DFT results

## ZrSi3O8 (space group C2, #5)
DFT-PBEsol results
enthalpy of formation: -2.86 eV atom⁻¹

## Pb2HfTiO6 (space group Fm-3m), +2% biaxial strain in the (001) plane, other dimensions held
DFT-r2SCAN results
mean nearest-neighbour (NN) spacing: 2.173 angstrom
minimum first-shell distance around Ti: 1.959 angstrom
longest Ti–X distance (X = first-shell neighbor): 2.009 angstrom

## Pb4SSe2Te (space group Pm, #6)
LAK results
theoretical direct gap E_g,dir: 0.772 eV

## OsAl2 (space group I4/mmm), +1.6% biaxial strain in the (001) plane, other dimensions held
DFT-PBE results
theoretical E_gap: 0.23 eV

## fluorite-type CrO2 (space group Fm-3m)
DFT-PBE results
magnetic moment per atom: 0.67 Bohr magnetons per atom
measured: CrO2 (rutile, P42/mnm): saturation moment per atom 0.67 μB (0 K)

## Nb3WS4Se4, two-dimensional (2D) nanosheet
DFT-r2SCAN results
density of electronic states g(E) within roughly 0.2 eV on either side of the Fermi level: 0.540 states/eV per atom

## wurtzite InAs
DFT-HSE06 results
theoretical E_gap: 0.48 eV
measured: InAs (wurtzite, P63mc): band gap 0.48 eV (nanostructure, 10 K, polarized photocurrent spectroscopy)

## TiTa2Nb2N5 (space group C2/m), +3% biaxial strain in the (010) plane
DFT-PBE results
density of electronic states g(E) within roughly 0.2 eV on either side of the Fermi level: 0.365 states/eV per atom